Calculated properties

Within DFT-r2SCAN, tetragonal MoRb2H4Br2 in I4/mmm, no. 139 (remark: doubtful: two programs disagree under PBEsol) is found to have a largest spin moment on one atom of 1.111 μB.
monoclinic VCsTe2 in C2/c, no. 15 was studied in PBEsol+SOC, where its largest spin moment on one atom equals 1.976 μB and its largest orbital moment on one atom, in size equals 0.011 μB.
triclinic Sc2MnS2Se2 in P1, no. 1 was studied in BEEF-vdW, where its largest spin moment on one atom equals 4.247 μB.
Within DFT-HSE06, rhombohedral FeInB2O6 in R-3, no. 148 (+2% strain along the [11-20] axis, no transverse cell relaxation) (remark: not the ground state) is found to have a largest spin moment on one atom of 4.250 μB, an energy relative to the unstrained cell of 4.360 meV/atom and a uniaxial stress, positive in tension of 7.053 GPa.
A-type Gd2O3 (applied [1-100]–[0001] shear of +1.12%) was studied in PBEsol+SOC, where its largest spin moment on one atom equals 6.736 μB and its largest orbital moment on one atom, in size equals 0.016 μB.
VZnBr4 in C2/m (on the lattice of VCdBr4) was studied in rVV10, where its largest spin moment on one atom equals 2.623 μB.
Within rVV10+SOC, rhombohedral RuNa2I6 in R-3, no. 148 is found to have a largest spin moment on one atom of 1.114 μB and a largest orbital moment on one atom, in size of 0.249 μB.
Within WC, monoclinic CrRbTeS in Cm, no. 8 is found to have a largest spin moment on one atom of 3.104 μB.
monoclinic CuCl3 in C2/m, no. 12 was studied in DFT (LDA) (remark: not the ground state), where its largest spin moment on one atom equals 0.659 μB.
Within DFT-HSE06, tetragonal VGdO4 in I41/a, no. 88 is found to have a largest spin moment on one atom of 6.956 μB.
monoclinic CoBaSO in P21/m, no. 11 was studied in HSEsol, where its largest spin moment on one atom equals 2.521 μB. When CoBaSO (orthorhombic, BaZnSO type, Cmcm) is measured, the ordered moment is 2.75 μB (for Co, neutron powder diffraction).
hexagonal WTiS2Te2 in P-6m2, no. 187 (uniaxial strain ε = +1% along [11-20]) was studied in rVV10, where its largest spin moment on one atom equals 0.194 μB, its energy relative to the unstrained cell equals 0.836 meV/atom and its uniaxial stress, positive in tension equals 1.137 GPa.